Relaxed structures from a DFT study of Sr on Ge's site in GeSi (F-43m)

They can include metastable forms and reference structures, such as a clean host or a free molecule. Learned potentials proposed many of the starting structures, and made any amorphous part.

A periodic cell (Ge26Si27Sr, charge -2), relaxed in r2SCAN with forces of up to 0.14 eV/Å left:
54
Lattice="-8.3202 0 8.3202 0 8.3202 8.3202 -8.3202 8.3202 0" pbc="T T T"
Ge -2.702 0.08 2.691
Ge -5.516 2.83 2.722
Si -4.135 4.243 4.111
Si -6.938 6.986 4.092
Si -9.66 9.782 4.1
Ge -5.398 0.018 5.389
Ge -2.742 2.831 5.489
Ge -5.537 5.607 5.512
Ge -8.327 8.347 5.507
Ge -8.297 2.72 5.595
Si -6.903 4.195 6.895
Si -9.71 6.961 6.909
Si -4.113 6.984 6.908
Si -6.916 9.732 6.902
Si -12.469 9.766 6.864
Si -9.655 12.531 6.874
Ge -11.032 2.8 8.243
Ge -5.588 2.734 8.296
Ge -2.852 5.437 8.264
Ge -8.307 5.57 8.291
Ge -5.52 8.343 8.307
Ge -11.105 8.363 8.276
Ge -8.314 11.113 8.293
Sr -8.768 15.681 8.79
Si -15.456 9.675 9.464
Si -4.119 9.778 9.646
Si -6.911 12.535 9.646
Si -9.719 4.214 9.695
Si -12.525 7.008 9.671
Si -6.919 6.957 9.694
Si -9.703 9.722 9.688
Si -12.531 12.409 9.702
Si -10.622 14.338 10.585
Ge -8.268 2.807 11.014
Ge -13.956 8.449 10.982
Ge -5.559 5.532 11.081
Ge -11.083 5.656 11.053
Ge -8.29 8.359 11.086
Ge -11.117 11.042 11.111
Ge -8.305 13.747 11.181
Si -12.359 15.23 12.352
Si -9.697 7.005 12.495
Si -12.506 9.653 12.486
Si -6.879 9.76 12.455
Si -15.286 12.503 12.453
Si -9.709 12.385 12.55
Ge -8.243 5.629 13.843
Ge -13.856 11.127 13.833
Ge -11.002 8.448 13.931
Ge -11.095 13.848 13.877
Si -15.153 15.458 15.11
Si -12.484 12.501 15.272
Si -9.481 9.654 15.445
Ge -13.884 13.956 16.541
